Computed values

BeCd$_{4}$Se$_{2}$Te$_{3}$ (Cm, monoclinic) / HSE06 hybrid DFT / V/N: 29.8 Å³ per atom
HfN$_{4}$RuZr$_{2}$ (I4/mmm, tetragonal) / GGA-PBEsol / V/N: 11.3 Å³ per atom
CoTa$_{2}$ (I4/mcm, tetragonal), (001) plane strained biaxially by -2% / HSE06 hybrid DFT / V/N: 14.8 Å³ per atom; vs observed: unstrained CoTa2 (I4/mcm): volume 15.49 Å³/atom (diffraction)
AsCoO$_{4}$ (C2/m, monoclinic), at p = 2 GPa / MACE-MPA-0+D3(BJ) (machine-learned potential) / V/N: 10.4 Å³ per atom
AgClSSr (P4/nmm, tetragonal) / GGA-PBEsol / V/N: 22.0 Å³ per atom
Ga2SSeTe (Cc) / SevenNet-l3i5 (machine-learned potential) / V/N: 30.3 Å³ per atom
BaGaRh$_{2}$ (R$\bar{3}$m, rhombohedral) / GGA-PBEsol / V/N: 23.1 Å³ per atom
O$_{2}$SSeSnSr$_{2}$ (Cm, monoclinic) / SevenNet-l3i5 (machine-learned potential) / V/N: 21.3 Å³ per atom
Cd$_{6}$S$_{3}$Se$_{2}$Te (P3m1, trigonal) / MACE-MPA-0 (machine-learned potential) / V/N: 29.3 Å³ per atom
Mg$_{2}$O$_{3}$Zn (Immm, orthorhombic), +0.8% [001] uniaxial strain / r2SCAN meta-GGA / V/N: 9.5 Å³ per atom
Zr2NiAg (Fm-3m) / DFT-LDA / V/N: 17.3 Å³ per atom
Se$_{6}$Sn$_{2}$Zr (R$\bar{3}$, rhombohedral) / r²SCAN+D3(BJ) / V/N: 26.5 Å³ per atom
AgAl$_{2}$NaS$_{2}$Te$_{2}$ (C2, monoclinic) / GGA-PBEsol / V/N: 25.5 Å³ per atom
MgLu3O (Pm-3m), +2% biaxial strain in the (111) plane / r2SCAN meta-GGA / V/N: 21.2 Å³ per atom
Al$_{3}$Ga$_{2}$O$_{8}$ (C2/m, monoclinic), (010) plane strained biaxially by -1% / r2SCAN meta-GGA / V/N: 9.6 Å³ per atom
ScPd2Ga (P63/mmc) / GGA-PBEsol / V/N: 16.6 Å³ per atom; vs observed: ScPd2Ga (Fm-3m): volume 15.97 Å³/atom (diffraction)
AlAuPd$_{2}$ (P4/mmm, tetragonal) / MS-B86bl / V/N: 15.0 Å³ per atom
PdSi$_{2}$Ti$_{2}$ (Immm, orthorhombic) / r²SCAN+SOC / V/N: 14.9 Å³ per atom
ordered Sn$_{0.4}$Ge$_{0.6}$S$_{0.4}$Te$_{0.6}$ (Cm, monoclinic), -0.5% [100] uniaxial strain / GGA-PBEsol / V/N: 25.2 Å³ per atom
InLaY$_{2}$ (P4/mmm, tetragonal) / vdW-DF / V/N: 32.0 Å³ per atom
H$_{4}$KMgRb (I4mm, tetragonal), at p = 20 GPa / GGA-PBEsol / V/N: 10.9 Å³ per atom
Ag$_{3}$CrSe$_{4}$ (P$\bar{4}$3m, cubic) / r2SCAN meta-GGA / V/N: 29.9 Å³ per atom
Al$_{2}$CuPSe$_{2}$ (I$\bar{4}$m2, tetragonal) / GGA-PBEsol / V/N: 21.0 Å³ per atom
AgGaSe$_{4}$Sn (I$\bar{4}$, tetragonal) / r²SCAN+D3(BJ) / V/N: 26.7 Å³ per atom
Fe$_{3}$Ge (Pm$\bar{3}$m, cubic), (001) plane strained biaxially by +0.8% / BLYP / V/N: 12.8 Å³ per atom; vs observed: unstrained Fe3Ge (P63/mmc): volume 12.21 Å³/atom (diffraction)
CoGa$_{4}$Ge$_{4}$Ni$_{3}$ (I$\bar{4}$2m, tetragonal), -1.2% [110] uniaxial strain / GGA-PBEsol / V/N: 14.1 Å³ per atom
AlHf$_{2}$Si$_{2}$ (Immm, orthorhombic) / r2SCAN meta-GGA / V/N: 16.6 Å³ per atom
AsCd$_{4}$CsP$_{2}$ (P4/mmm, tetragonal) / r²SCAN+D3(BJ) / V/N: 26.3 Å³ per atom
CHf$_{4}$Mg$_{2}$N (P$\bar{3}$m1, trigonal) / mBEEF / V/N: 17.4 Å³ per atom
atokite (Pd$_{3}$Sn), (110) plane strained biaxially by +3% / vdW-DF3-opt1 / V/N: 16.4 Å³ per atom; vs observed: unstrained Pd3Sn (Pm-3m): volume 15.71 Å³/atom (diffraction)
K$_{2}$S (Fm$\bar{3}$m, cubic) / GGA-PBEsol / V/N: 32.5 Å³ per atom; vs observed: volume 33.65 Å³/atom (diffraction)
ordered Sc$_{0.75}$Al$_{0.25}$N (Amm2, orthorhombic) / PET-OMat-S+D3(BJ) (machine-learned potential) / V/N: 13.7 Å³ per atom